DFT results

Within rigid-ion Morse (force field), Ba2O6SnTi (P4/mmm) ((001) biaxial strain, ε = -0.5%) is found to have a volume of 13.4 Å³/atom.
Within LDA, FeLi2Ni3O8 (R-3m) ((0001) biaxial strain, ε = +1.5%) is found to have a net magnetic moment of 0.01 μB/atom.
A freestanding sheet of GeS (germanium monosulfide) (uniaxially strained by +0.75% along a shortest lattice vector) was studied in PBE, where its calculated band gap equals 1.78 eV.
Within PBE, BiSeCl (Pnma) (at 6 GPa) (remark: without LO-TO splitting) is found to have a highest zone-center phonon frequency of 225 cm-1.
Co2PtRuSi8 (P4/mmm) was studied in PBEsol, where its formation energy equals -0.52 eV/atom.
Within AM05, SnO2 (stannic oxide) (P3_221) is found to have a shear modulus (Hill average) of 5.27 GPa, a Young's modulus (Hill average) of 13.95 GPa, an elastic constant C11 of 15.55 GPa, an elastic constant C12 of 10.08 GPa and an elastic constant C13 of 7.95 GPa. When SnO2 (P42/mnm) is measured, the shear modulus is 101.8 GPa (single crystal, average of measured elastic constants) and the Young's modulus is 263 GPa (298 K).
Within PBE, As3K5Sr2 (I4/mmm) is found to have a volume of 36.8 Å³/atom.
Hf3WC4 (Pm-3m) was studied in MACE-MPA-0 (machine-learned potential), where its lowest optical phonon at the zone centre (negative if imaginary) equals 122.7 cm⁻¹.
2H-GeSi was studied in AM05, where its calculated smallest direct gap equals 0.421 eV.
Within PBE, TiOF2 (titanium oxydifluoride) (P4/mmm) (under 4.5 GPa) is found to have a calculated band gap of 2.23 eV. Experiment gives TiOF2 (cubic, Pm-3m) at ambient pressure a band gap of 2.97 eV (powder, UV-Vis diffuse reflectance).
S5Se3W4 (Pm) (Pm configuration, 35% heteroatomic pairs) was studied in PBE+D3(BJ), where its formation energy equals -0.79 eV/atom.
ZrNi (R-3m) (at 7.5 GPa) was studied in PET-MAD-S 1.6 (machine-learned potential), where its volume equals 16.5 Å³/atom. As measured, ZrNi (Cmcm) at ambient pressure has a volume of 16.65 Å³/atom (diffraction).
Within PET-MAD-S 1.6 (machine-learned potential), Al2NP (P3m1) is found to have a bulk modulus of 123 GPa.
MoO12W3 (Pmmm) was studied in PBE, where its volume equals 14.0 Å³/atom.
Within PET-OMAD-S (machine-learned potential), CKNSe (Pbcm) is found to have a formation energy of -0.29 eV/atom.
Within WC, ReO3-type tungsten(VI) oxide (+1.6% uniaxial deformation along [001]) is found to have a volume of 14.0 Å³/atom. As measured, unstrained WO3 (P21/c) has a volume of 13.22 Å³/atom (diffraction).